Calculations on ordered Mg0.75Zn0.25O (C2/m) (at a pressure of 4.5 GPa) with rigid-ion Morse (force field) yield a V/N of 9.2 Å^3/atom. Calculations on ordered PbSe0.2Te0.8 (C2/m) (+1% biaxial strain parallel to (010)) with HSE yield a V/N of 33.9 Å^3/atom. Measurements on CO2 (Pa-3) at ambient pressure find a volume of 14.82 Å³/atom (150 K, diffraction). Calculations on CO2 (R-3m) (at a pressure of 3 GPa) with r2SCAN+D3(BJ) yield a V/N of 11.7 Å^3/atom. With PET-OMat-S (machine-learned potential), we obtain for AlBP2 (R3m) (+1% uniaxial strain along [0001]) a V/N of 16.2 Å^3/atom. With CAM-B3LYP, we obtain for ZnCd5Se2S2Te2 (Cm) a V/N of 28.8 Å^3/atom. With HSE, we obtain for Sn2Ta3SbO12 (P1) a V/N of 13.0 Å^3/atom. With GGA-PBEsol, we obtain for Cu4Hg (I4/m) (uniaxially strained by +2% along [110]) a V/N of 13.1 Å^3/atom. With PBEsol+U, we obtain for MoRbSeO6 (P312) a V/N of 15.9 Å^3/atom.